Crystal  Symmetry  Case  Functional  Remark  Result  measured
Co3Al2B2  Cmmm, orthorhombic  (101) surface  r2SCAN  -  work function 4.94 eV  -
Th2NiSi2  C2/m, monoclinic  -  r2SCAN  -  density 9.20 g/cm³; energy above competing phases 82 meV/atom; cohesive energy 5.91 eV/atom; states at Fermi level 0.41 per eV per atom  -
orthorhombic Sb2Se3  -  -  r²SCAN+rVV10  -  volume 27.8 Å³/atom  volume = 26.92 Å³/atom (diffraction)
NiAsO3  P1, triclinic  (-111) surface  r²SCAN+U  may be polar  surface energy 0.80 J/m2  -
V5P2N  Pbam  -  r2SCAN  -  net magnetic moment 0.00 μB/atom  -
In2Se3  Imm2, orthorhombic  -  r²SCAN+rVV10  -  volume 29.1 Å³/atom  In2Se3 (R-3m): volume = 27.85 Å³/atom (diffraction)
cohenite (Fe3C)  -  (001) surface  r2SCAN  -  surface energy 2.18 J/m2  -
perovskite ScCrO3  -  -  HSE06  -  calculated least direct gap 4.35 eV; density 4.86 g/cm³; energy above competing phases 34 meV/atom  -
LuZnFeO4  R3m  -  HSE06  -  calculated least direct gap 3.17 eV; density 7.01 g/cm³; energy above competing phases 28 meV/atom  -
ZrTi3N4  Cmmm, orthorhombic  -  r2SCAN  -  shear modulus 183 GPa; Young's modulus 451 GPa  -
perovskite GdTiO3  -  -  r²SCAN+DMFT at 600 K with a fixed double counting  -  magnetic ions' share of the states at the poorer edge of the gap by DMFT, taken as 0 if there is no gap or a wide band sets it 84 %  -
BaTe2O6  Cmcm, orthorhombic  -  diffusion Monte Carlo on cohesion (with LDA's fixed nodes, against r²SCAN+rVV10)  -  correction by diffusion Monte Carlo to the cohesive energy -0.41 eV per atom  -
Ag3Zr2F14  C2/m, monoclinic  (112) surface  r2SCAN  may be polar  surface energy 0.44 J/m2  -
Y4Mg3Tl  R-3m, rhombohedral  (01-15) surface  r2SCAN  -  surface energy 1.11 J/m2  -
O'3-NaNiO2  C2/m  -  r2SCAN  the magnetic order is undecided  largest atomic moment 0.84 μB; magnetisation 0.30 T; lead of parallel spins over the best other order 0.0 meV per magnetic atom  ordered moment = 1 μB (monoclinic Jahn-Teller distorted layered structure, powder, for Ni, neutron diffraction)
Na2LiAlH6  Fm-3m, cubic  -  r2SCAN  -  mean energy to give off all its H2 0.88 eV per molecule; mass that it can give off as H2 7.04 %  -